Computed values

1. W3PtC2 [P-6m2]: r2SCAN meta-GGA shear modulus 202 GPa, Young's modulus 510 GPa
2. titanium ruthenium chloride TiRuCl<sub>7</sub> [Pnn2]: r2SCAN meta-GGA energy of formation -1.30 eV per atom
3. Ca<sub>3</sub>B<sub>2</sub>N<sub>4</sub> [Cmce]: r2SCAN meta-GGA calculated least direct gap 3.30 eV
4. scandium copper silicide Sc<sub>6</sub>Cu<sub>16</sub>Si<sub>7</sub> [Fm-3m]: DFT-LDA net moment 0.00 μB per atom
5. CoNi<sub>2</sub> intermetallic [P6<sub>3</sub>/mmc]: r2SCAN meta-GGA density 9.24 g/cm³, energy above competing phases 24 meV/atom, cohesive energy 4.65 eV/atom, states at Fermi level 1.16 per eV per atom
6. CaPdAl<sub>6</sub> intermetallic [P4/mmm], (112) face: r2SCAN meta-GGA work function 4.27 eV
7. 2H-AlP, (10-10) face, against: water: HSE06, as a correction to r2SCAN+rVV10 ionisation energy by HSE06 6.13 eV, electron affinity by HSE06 3.47 eV
8. CsNi25Sn5Te10 [P4/mmm]: r2SCAN+rVV10 volume 17.4 Å³ per atom
9. RbGdSi(CN<sub>2</sub>)<sub>4</sub> [I-4]: HSE06 hybrid DFT calculated least direct gap 5.72 eV
10. CaHf2ZrN4 [R-3m], (0001) surface: r2SCAN meta-GGA surface energy 1.85 J/m²
11. layered perovskite Sr<sub>2</sub>RuO<sub>4</sub> [I4/mmm], (001) face: r2SCAN meta-GGA (remark: on (001), next to O and Sr) barrier to splitting gaseous H2 in r2SCAN 0.1 eV, barrier to splitting adsorbed H2 in r2SCAN 0.27 eV, transition-state energy for splitting H2 in r2SCAN 0.10 eV, energy of H2's fragments side by side in r2SCAN 0.09 eV
12. beryllium gallium oxide BeGa<sub>2</sub>O<sub>4</sub> [Cc], ion: Cu, by: interstitial, directions: 1: a search for hops corrected in HSE06 (with a learned potential, which alone relaxed some or all structures) migration barrier for interstitial Cu along the easiest path, by HSE06 2.45 eV
13. TlBa<sub>6</sub>Lu<sub>2</sub>Ta<sub>3</sub>O<sub>18</sub> [C2/m], (001) face: r2SCAN meta-GGA surface energy 1.10 J/m²
14. Mg3Sn3O6N2 [R-3m], (01-12) surface: r2SCAN meta-GGA surface energy 1.39 J/m²
15. LiCaLuMgS<sub>4</sub> [P2/m]: GGA-PBEsol net moment 0.00 μB per atom
16. RbCuHfSeS<sub>2</sub> [Cmcm]: r2SCAN meta-GGA electronic permittivity by r2SCAN 6.64
17. beryllium aluminum tin nitride BeAl<sub>2</sub>SnN<sub>4</sub> [Cm], (010) face: r2SCAN meta-GGA ionization potential 4.90 eV
18. Ga5As3S3 [Pmm2]: r2SCAN+rVV10 bulk modulus 54 GPa
19. scandium titanium cobalt silicide ScTiCo<sub>2</sub>Si<sub>2</sub> [P2<sub>1</sub>/c], (22-1) face: r2SCAN meta-GGA work function 4.09 eV
20. Zr6GeSb [P-4], (001) surface: r2SCAN meta-GGA work function 3.29 eV
21. Ag<sub>4</sub>HgGe<sub>2</sub>S<sub>7</sub> [Cc]: HSE06 hybrid DFT volume 23.1 Å³ per atom [experiment: volume = 22.32 Å³/atom (diffraction)]
22. lithium aluminum carbide LiAlC [P4/nmm], (001) face: r2SCAN meta-GGA ionization potential 2.32 eV
23. TlBaBiTeO<sub>6</sub> [P4/nmm], (001) face: r2SCAN+rVV10 surface energy 0.68 J/m²
24. gadolinium yttrium aluminum oxide GdYAl<sub>2</sub>O<sub>6</sub> [Pmn2<sub>1</sub>]: HSE06 hybrid DFT calculated least direct gap 6.99 eV
25. NaBa<sub>24</sub>N<sub>8</sub>F<sub>23</sub> [Cm]: r2SCANh energy of formation -2.76 eV per atom
26. PdPtCu [P3m1]: r2SCAN meta-GGA bulk modulus 207 GPa
27. V5Si14 [C2], (001) surface: r2SCAN meta-GGA surface energy 0.57 J/m²
28. GeSi<sub>4</sub>As [R-3m]: r2SCAN+rVV10 energy of formation 0.02 eV per atom
29. zinc indium nitride Zn<sub>5</sub>In<sub>4</sub>N<sub>6</sub> [R-3m]: r2SCAN meta-GGA volume 15.9 Å³ per atom
30. tantalum niobium germanide TaNb<sub>2</sub>Ge<sub>6</sub> [C222]: r2SCAN meta-GGA density 9.19 g/cm³, energy above competing phases 8 meV/atom, cohesive energy 5.18 eV/atom, states at Fermi level 0.45 per eV per atom
31. W6Al4Ge3Si4 [I4/mmm]: r2SCAN meta-GGA bulk modulus 199 GPa
32. SrMn3InAl7Te16 [P1]: harmonic phonons (r2SCAN, with PBEsol+U's Born charges) lowest optical phonon at Γ (negative if imaginary) by r2SCAN 31 cm⁻¹, highest phonon at Γ without the LO shift by r2SCAN 349 cm⁻¹, lowest phonon among the waves that double the cell (negative if imaginary) by r2SCAN 12 cm⁻¹, most imaginary phonon (negative, or 0 if there is none) by r2SCAN 0 cm⁻¹, top of the phonon spectrum by r2SCAN 363 cm⁻¹, mean phonon frequency by r2SCAN 147 cm⁻¹